Simulation summary

Q: What does r2SCAN give for V12Sn3P [Pmmm]?
A: The computed E_g is 0.00 eV.

Task: estimate the r2SCAN result for Ru5Sc2SiB2 [P4/mbm, no. 127].
Answer: computed E_g 0.00 eV

Q: What does r2SCAN+rVV10 give for Sm2SiCl2 [P-3m1] (remark: 4f levels left out)?
A: The computed E_g is 0.00 eV.

Q: What does GW (G₀W₀@r2SCAN) give for InLa2SbO7 [Imma, no. 74]?
A: The computed E_g is 4.32 eV.

Q: What does HSE06 give for Ba3SiO [Pnma]?
A: The computed E_g is 0.60 eV.
Experimentally, Ba3SiO (Pnma) has a band gap of 0.62 eV (orthorhombic inverse perovskite, ceramic, 300 K, diffuse reflectance).

Q: What does r2SCAN give for Zn2Ba4Si21 [Ama2, no. 40]?
A: The computed E_g is 0.00 eV.

Task: estimate the HSE06 result for MgTlCsBr6 [P312, no. 149].
Answer: computed E_g 2.78 eV

Q: What does r2SCAN give for Ir2TaSi [Cmcm]?
A: The computed E_g is 0.00 eV.

Task: estimate the r2SCAN result for AlGa2Fe6 [C2/m, no. 12].
Answer: computed E_g 0.00 eV

Task: estimate the HSE06 result for Rh4BaSe8 [C2/m, no. 12].
Answer: computed E_g 0.93 eV

Q: What does HSE06 give for NbAgRb2Se4 [Fddd, no. 70]?
A: The computed E_g is 2.60 eV.

Task: estimate the r2SCAN+U result for CrPuB2O6 [R-3, no. 148].
Answer: computed E_g 0.93 eV

Q: What does HSE06 give for GdY3V4O16 [C222]?
A: The computed E_g is 4.48 eV.

Task: estimate the GW (G₀W₀@r2SCAN) result for LaPtSbO6 [P312].
Answer: computed E_g 4.50 eV

Task: estimate the HSE06 result for HgMnSe4C4N4 [I-4, no. 82].
Answer: computed E_g 3.21 eV

Task: estimate the HSE06 result for Al2SnO(BO3)2 [R32].
Answer: computed E_g 5.06 eV

Task: estimate the HSE06 result for ScMgNaCl6 [P-31c, no. 163].
Answer: computed E_g 5.54 eV

Q: What does HSE06 give for MnCoTeO6 [P42nm, no. 102]?
A: The computed E_g is 1.12 eV.

Q: What does HSE06 give for InPdLa2O6 [P21/c, no. 14]?
A: The computed E_g is 1.80 eV.

Q: What does r2SCAN+U give for Co9Cu3O16 [R3m, no. 160]?
A: The computed E_g is 0.00 eV.

Q: What does r2SCAN give for HfGd2S5 [Pnma, no. 62]?
A: The computed E_g is 1.47 eV.

Q: What does HSE06 give for C6H16F2N4O2 [P1]?
A: The computed E_g is 6.77 eV.

Task: estimate the HSE06 result for BiK3O3 [I-43m, no. 217].
Answer: computed E_g 4.08 eV

Task: estimate the HSE06 result for vacancy-ordered double perovskite PdCs2I6.
Answer: computed E_g 0.53 eV